Calculated properties

[PET-OMAD-S (machine-learned potential)] ScSb (Fm-3m), on the lattice of ScBi: K0 = 53 GPa; vs measured: ScSb (Fm-3m): bulk modulus = 58 GPa (powder, synchrotron X-ray diffraction under pressure)
[SevenNet-l3i5 (machine-learned potential)] TiV2MoN4 (P-3m1), P-3m1 order with 9% unlike pairs: K0 = 242 GPa